crystal	space group	case	functional	remark	result	observed
gallium oxide (Ga2O3)	#148	-	PBE+D3	-	theoretical energy gap 2.41 eV	Ga2O3 (C2/m): band gap 4.9 eV (direct)
AsGePZn	#160	-	PET-MAD-S 1.6 (machine-learned potential)	-	frequency of the lowest Γ-point optical mode (negative values denote imaginary frequencies) 73.40 cm^-1	-
sphalerite TeZn(110) surface	-	15.3 Å slab	HSE06@PBE	-	theoretical energy gap 2.27 eV	bulk TeZn (F-43m): band gap 2.26 eV
C3Si2	#160	neutral Si-site vacancy (site 1 of 4), periodic cell with 40 atoms	GGA-PBEsol	-	average outward breathing displacement of the defect's nearest neighbours 0.118 Å; maximum host-atom displacement 0.119 Å	-
GeNV3	#63	-	GGA-PBEsol	-	D(E) averaged from about 0.2 eV below to about 0.2 eV above E_F 0.763 states/eV per atom	-
ordered In0.5Ga0.5S0.25Se0.75	#156	Cl substituting for S, sublattice concentration 1/4	PBE+D3(BJ)	doubtful: the moment doesn't fit the electron count, so bands are partly filled on this k-mesh	net spin magnetization integrated over the cell 0.556 μ_B; largest local spin magnetic moment μ_spin 0.051 μ_B	-
InGaAlP3	P3m1	Cd substituting for In, under +1% of biaxial strain in the (0001) plane (on the ordered crystal's own axes), 1 in 4	GGA-PBEsol	-	energy of substitution 0.91 eV	-
wurtzite SZn(10-10) surface	-	13.1 Å slab	GGA-PBEsol	-	surface formation energy 0.48 J m⁻²	-
ordered Ge0.625Si0.375	#8	neutral Ge-site vacancy (site 1 of 5), supercell of 32 atoms, under silicon-rich conditions	r²SCAN	doubtful	E_f 2.89 eV	-
CoAl	P213	neutral Co-on-Al antisite, 32-atom cell	r²SCAN	-	spin polarisation near the Fermi level -29.73 %; net spin magnetization integrated over the cell 12.21 μ_B; largest local spin magnetic moment μ_spin 1.903 μ_B	-
Al2In4Te3Se3	-	sheet	PET-MAD-S 1.6 (machine-learned potential)	-	alloy formation energy referenced to the corresponding In2TeSe and Al2TeSe sheets 5.777 meV atom⁻¹	-
molybdenum vanadium sulfide (Mo3VS8)	#25	-	PBE+D3(BJ)	-	lattice constant a 3.148 Å; unit cell dimension b 11.85 Å; cell length c 5.458 Å	-